DFT results

Task: estimate the GW (G₀W₀@PBE) result for CaZn2P2 in P-3m1.
Answer: calculated band-gap energy 1.56 eV

Experiment gives PbTiO3 (P4mm) a Young's modulus of 81 GPa (298 K), a C11 of 235 GPa (perovskite, 300 K, Brillouin scattering), a C12 of 101 GPa (single crystal, Brillouin scattering) and a C13 of 70 GPa (tetragonal).
Task: estimate the DFT (PBEsol) result for PTO in P4mm.
Answer: Voigt–Reuss–Hill shear modulus 48.45 GPa, polycrystalline Young's modulus (Hill) 122.2 GPa, c11 253.4 GPa, c12 107.5 GPa and c13 77.77 GPa

Task: estimate the MACE-MPA-0 (machine-learned potential) result for ZrTaGe2 in P4/mmm.
Answer: Voigt–Reuss–Hill shear modulus 61.94 GPa, polycrystalline Young's modulus (Hill) 161.1 GPa, c11 220.2 GPa, c12 153.6 GPa, c13 33.54 GPa and c33 328.8 GPa

Task: estimate the DFT-LDA result for TaSiN2 in P3m1 (remark: doubtful: it includes the strain energy of another functional's geometry).
Answer: formation enthalpy -1.07 eV atom⁻¹

Experiment gives Al4C3 (R-3m) a volume of 11.42 Å³/atom (diffraction).
Task: estimate the MACE-MPA-0 (machine-learned potential) result for rhombohedral aluminium carbide.
Answer: volume 11.6 Å³/atom

Q: What does GW (G₀W₀@PBE) give for ScInN2 in P3m1?
A: The calculated direct band gap is 2.101 eV.

Task: estimate the DFT (PBEsol) result for B3As2Bi in P3m1 (in the B3As2Sb lattice).
Answer: mean distance to the closest neighbouring atom 2.066 Å and mean distance between the bismuth site and the 4 closest atoms 2.241 Å

Task: estimate the DFT (PBEsol) result for hexagonal lithium phosphide in P6_3/mmc (+2% biaxial strain parallel to (0001), zero out-of-plane strain).
Answer: mean distance to the closest neighbouring atom 2.487 Å, min. P–1NN distance 2.474 Å and distance from phosphorus to the furthest atom in its first coordination sphere 2.773 Å

Task: estimate the BLYP result for B2 cobalt aluminide in Pm-3m (uniaxially strained by +2.25% along [110]).
Answer: DOS near EF (about ±0.2 eV) 0.481 states/eV per atom, isotropically averaged Drude plasma energy 3.936 eV, ρ0λ averaged over transport directions 16.93 10⁻¹⁶ Ω m², strain energy per atom 4.654 meV per atom and uniaxial tensile stress (negative in compression) 5.452 GPa

Q: What does rev-vdW-DF2 give for AgCu2Al in P-6m2?
A: The volume is 16.5 Å³/atom.

Experiment gives unstrained Sn (I41/amd) a band gap of 0 eV (a metal, no gap).
Q: What does r2SCAN meta-GGA give for white tin (tin) (biaxial ε∥ = -2.4%, (001) plane)?
A: The calculated band-gap energy is 0.00 eV.

Q: What does MACE-MPA-0 (machine-learned potential) give for AlRhCu6 in P-6m2?
A: The c44 is 40.65 GPa, the Poisson's ratio (Hill) is 0.363, the polycrystalline longitudinal sound velocity is 4.880 km/s, the transverse wave speed cT in a polycrystalline solid is 2.266 km/s and the Debye temperature from elastic constants is 326.8 K.